Q: What does DFT-LDA give for a nanosheet of Al5InTeSe3S2 (remark: doubtful)?
A: The IP is 5.67 eV.

Task: estimate the DFT (PBE) result for the ordered Ba0.5Sr0.5Cl2(101) surface (P4/mmm, No. 123) (4.1 Å slab).
Answer: electron affinity 2.04 eV

Q: What does DFT (PBEsol) give for a neutral Au-on-Pt antisite in L12 PtAu3 (Pm-3m) (32-atom cell, Pt-rich) (remark: doubtful)?
A: The E_f is -0.40 eV.

Q: What does DFT (PBE) give for a nanosheet of BiSbSe2Te?
A: The electron affinity is 4.66 eV.

As measured, Cu3TaS4 (P-43m) has a = 5.514 Å (powder).
Q: What does r2SCAN meta-GGA give for sulvanite-type Cu3TaS4?
A: The cell parameter a is 5.498 angstrom.

Task: estimate the DFT (PBE) result for TiHfTaNbO8 (P-1) (remark: doubtful: the cell and its end members may not have kept one structure).
Answer: TiHf2NbO8–TiTa2NbO8 mixing energy (C2/m endmembers as reference) 1.179 meV/atom

Q: What does DFT-LDA give for Ga2Al3As2SbP2 (Cm)?
A: The atomic volume is 22.4 A^3/atom.

As measured, K (Im-3m) has a density of 860 kg/m³ (at STP).
Task: estimate the DFT (PBE) result for K (Fm-3m).
Answer: mass per unit volume 0.880 g/cm³

Q: What does DFT (PBEsol) give for P at the N position (PN) (next to 2 Ti and 4 Zr) in Ti2ZrCN2 (I4mm, No. 107) (1/10 substitution)?
A: The DOS within ~0.4 eV of EF is 0.337 states/eV per atom.

Q: What does DFT-LDA give for BaSrTiSnO6 (Pmmm)?
A: The Debye temperature (elastic) is 582.3 K.

Task: estimate the vdW-DF-cx result for a neutral Mo vacancy (VMo) in ordered W0.5Mo0.5S2 (R3m, No. 160) (supercell size: 24 atoms) (remark: doubtful: the moment doesn't fit the electron count, so bands are partly filled on this k-mesh).
Answer: calculated energy of the lowest unoccupied state relative to the highest occupied state 0.000 eV

Q: What does DFT-LDA give for a neutral Se vacancy (VSe) in MgPbSeTe (R3m, No. 160) (28-site supercell, all Δμ = 0 relative to the elemental phases) (remark: doubtful)?
A: The E_f is 2.73 eV.

Task: estimate the r²SCAN+rVV10 result for neutral antisite Mg on the Ge sublattice (MgGe) in Mg2GeSiO6 (R3, No. 146) (supercell size: 40 atoms).
Answer: calculated maximum bandgap in the neighbourhood of the Fermi energy 5.243 eV and calculated energy of the lowest unoccupied state relative to the highest occupied state 0.000 eV

Task: estimate the r2SCAN meta-GGA result for the Ti2CN(10-10) surface (R-3m, No. 166) (3.5 Å slab).
Answer: work function φ 3.14 eV

Task: estimate the DFT (PBEsol) result for YSc3InN5 (Imm2, No. 44) (remark: doubtful).
Answer: total (electronic + ionic) dielectric constant 55.1

Q: What does DFT (PBE) give for As at the Te position (AsTe) (next to 3 Sb) in a sheet of BiSbSTe2 (x_As = 25%) (remark: doubtful: the k-mesh, or the interpolation on it, may be too coarse)?
A: The work function φ is 5.04 eV.